Task: estimate the r²SCAN+U result for Li4CoO3(O2) in C2/m.
Answer: largest atomic moment 1.00 μB and magnetisation 0.00 T

Task: estimate the DFT-PBE result for FeZn11Ga2 in C2/m.
Answer: largest atomic moment 0.72 μB, magnetisation 0.00 T, size of the spin polarisation at Fermi level 0.0 % and lead of parallel spins over the best other order -15 meV per magnetic atom

Q: What does DFT-r2SCAN give for SrFeO3 in P63/mmc?
A: The largest atomic moment is 3.54 μB, the magnetisation is 0.68 T, the size of the spin polarisation at Fermi level is 100 % and the lead of parallel spins over the best other order is 7 meV per magnetic atom.
In experiments on SrFeO3 (Pm-3m), the saturation moment per atom is 0.7 μB (in a saturating field, 4 K, pulsed-field magnetization along [111]). In experiments on SrFeO3 (cubic perovskite, Pm-3m), the ordered moment is 2.7 μB (for Fe, 77 K, stoichiometric, helical order).

Q: What does DFT-r2SCAN give for CePt4Al4 in I4/mmm (remark: the magnetic order is undecided)?
A: The largest atomic moment is 0.96 μB, the magnetisation is 0.09 T, the size of the spin polarisation at Fermi level is 14 % and the lead of parallel spins over the best other order is 0.0 meV per magnetic atom.

Q: What does r²SCAN+U give for KMgFeF6 in Ima2?
A: The largest atomic moment is 4.08 μB, the magnetisation is 0.00 T and the lead of parallel spins over the best other order is -35 meV per magnetic atom.

Q: What does DFT-r2SCAN give for Mn2MoN4 in Fd-3m?
A: The largest atomic moment is 3.21 μB, the magnetisation is 1.22 T, the size of the spin polarisation at Fermi level is 76 % and the lead of parallel spins over the best other order is 13 meV per magnetic atom.

Q: What does DFT-r2SCAN give for NaRa2OsO6 in Fm-3m?
A: The largest atomic moment is 0.45 μB, the magnetisation is 0.08 T, the size of the spin polarisation at Fermi level is 95 % and the lead of parallel spins over the best other order is 17 meV per magnetic atom.

Task: estimate the DFT-r2SCAN result for TiCoGe in Pnma.
Answer: largest atomic moment 0.91 μB, magnetisation 0.24 T, size of the spin polarisation at Fermi level 7 % and lead of parallel spins over the best other order 6 meV per magnetic atom

Q: What does DFT-r2SCAN give for Ni3Be in P4/mmm (remark: the magnetic order is undecided)?
A: The largest atomic moment is 0.85 μB, the magnetisation is 0.00 T, the size of the spin polarisation at Fermi level is 0.0 % and the lead of parallel spins over the best other order is -2 meV per magnetic atom.

Q: What does r²SCAN+U give for Rb2CoFeO4 in Pc?
A: The largest atomic moment is 3.64 μB, the magnetisation is 0.09 T and the lead of parallel spins over the best other order is -333 meV per magnetic atom.

Task: estimate the DFT-r2SCAN result for Zr2Mn3Co3Ir2 in R-3m.
Answer: largest atomic moment 3.83 μB, magnetisation 1.18 T, size of the spin polarisation at Fermi level 47 % and lead of parallel spins over the best other order 56 meV per magnetic atom

Q: What does r²SCAN+U+rVV10 give for ordered inverse spinel Co2TiO4?
A: The largest atomic moment is 2.57 μB, the magnetisation is 0.00 T and the lead of parallel spins over the best other order is -19.3 meV per magnetic atom.
Measurements on Co2TiO4 (alloy, Fd-3m) find an ordered moment of 2.11 μB (for Co, 1.6 K, neutron powder diffraction).